Computed values

Compound	Space group	System	Theory	Remark	Result	lab value
W3Mo2S7Se3	Cm	-	vdW-DF3-opt2	-	hole mass (harmonic mean over directions) 0.757 m_e	-
MgAg2GeSe4	I-4	-	PET-OMat-S (machine-learned potential)	without LO-TO splitting	top optical phonon 264 cm⁻¹	-
LuF3	Pm-3m	neutral copper interstitial, 32-atom cell, Lu-rich growth conditions	DFT-PBEsol	-	defect formation energy 3.9 eV	-
CdSnO3 (11-20)	R3c	d_slab = 5.5 Å	HISS+SOC	-	calculated smallest direct gap 3.233 eV	bulk CdSnO3 (Pnma): optical gap = 3.0 eV (at an unstated temperature)
GdCo2B2	I4/mmm	(101) surface, 9.9 Å film	DFT-r2SCAN	doubtful	work function 4.8 eV	-
La4Cu3Bi8	P-4m2	neutral Cu vacancy (site 2 of 3), 30-atom cell, from the pure elements	r2SCAN+SOC	doubtful: it includes the strain energy of another functional's geometry	defect formation energy -0.3 eV	-
CuC2N3	Cmcm	iridium substituting for copper, with 16.7% iridium	HISS	-	calculated gap between filled and empty levels 1.844 eV; net spin moment of the cell 2 μB; largest spin moment on one atom 1.077 μB	-
CrPt2	Fmmm	neutral chromium-on-platinum antisite, 36-atom cell, Cr-rich growth conditions	DFT-PBEsol	doubtful: it relaxed to a cell whose proportions differ from the given one's by over 8%	defect formation energy 0.3 eV	-